Computed values

[HSE06@PBE] Pb7S6Se (space group C2/m), (100) surface, 8.6 Å film: EA = 3.81 eV
[revPBE+D3(BJ)] corundum-type indium oxide (space group R-3c, No. 167), (0001) surface, 14.6 Å film: EA = 4.97 eV; vs observed: In2O3 (Ia-3): electron affinity = 4.5 eV
[LDA] CuPt-ordered In0.5Ga0.5Sb, (11-20) surface, 4.4 Å film: EA = 4.03 eV
[LDA] Bi1 Cl4 Tl1 (space group Cmmm, No. 65), (010) surface, 5.1 Å film: EA = 4.41 eV
[revPBE+D3(BJ)] ordered LaGa0.5Al0.5O3 (space group I4/m, No. 87), (100) surface, 10.8 Å film: EA = 2.65 eV
[PBEsol] rock-salt lithium bromide, (001) surface, 16.2 Å film: EA = 1.65 eV
[PBE] ordered Mg0.5Zn0.5Se (space group R3m, No. 160), (11-20) surface, 8.3 Å film: EA = 3.74 eV
[PBE] zinc-blende ZnSe (space group F-43m), (110) surface, 9.8 Å film: EA = 3.60 eV; vs observed: electron affinity = 4.12 eV ((110) face, photoemission ionisation energy minus band gap)
[vdW-DF-C09] ordered WS1.5Se0.5 (space group Pm, No. 6), 2D sheet, 1 layer (remark: doubtful): EA = 3.77 eV
[PBEsol] ordered PbS0.5Se0.5 (space group R-3m, No. 166), (11-20) surface, 4.3 Å film: EA = 3.07 eV
[r²SCAN] SnGe2 (space group P3m1), (11-20) surface, 8.5 Å film, hydrogen-capped: EA = 3.60 eV
[PBEsol+D3(BJ)] ordered Cd0.5Zn0.5O (space group P3m1, No. 156), (11-20) surface, 10.1 Å film: EA = 5.11 eV
[PBE] thallium fluoride (TlF), 2D sheet: EA = 2.05 eV
[vdW-DF-cx] ScHO2 (space group Cmc21), sheet, 1 layer: EA = 1.00 eV
[LAK] β-lithium gallate, (100) surface, 13.5 Å film: EA = 3.44 eV
[HSE06@PBE] 2H-germanium carbide, (10-10) surface, 11.2 Å film, hydrogen-capped: EA = 1.38 eV
[LDA] S1 Se1 Te1 Zn3 (space group Cm, No. 8), (010) surface, 8.2 Å film: EA = 4.02 eV
[PBEsol] As1 Li1 Se2 (space group Cc, No. 9), (010) surface, 10.8 Å film: EA = 4.45 eV
[LDA] strontium hydride (SrH2) (space group Fm-3m, No. 225), (311) surface, 10.6 Å film: EA = 2.55 eV
[r²SCAN] bismuth oxyselenide (Bi2O2Se) (space group I4/mmm, No. 139), (101) surface, 3.7 Å film: EA = 3.27 eV
[rev-vdW-DF2] alpha-germanium monosulfide, 2D sheet, 1 layer: EA = 3.57 eV; vs observed: GeS (Pnma): electron affinity = 4.11 eV (photoemission ionisation energy minus band gap)
[HSE06@PBE] Cs2NaBr3 (space group P-3m1), (11-20) surface, 7.1 Å film: EA = 1.44 eV
[PBE] zinc-blende AlAs (space group F-43m), (110) surface, 6.1 Å film: EA = 5.02 eV; vs observed: AlAs (zincblende, F-43m): electron affinity = 3.5 eV (298 K)
[PBEsol] As2 Ga3 P1 (space group P3m1, No. 156), (11-20) surface, 5.9 Å film: EA = 4.94 eV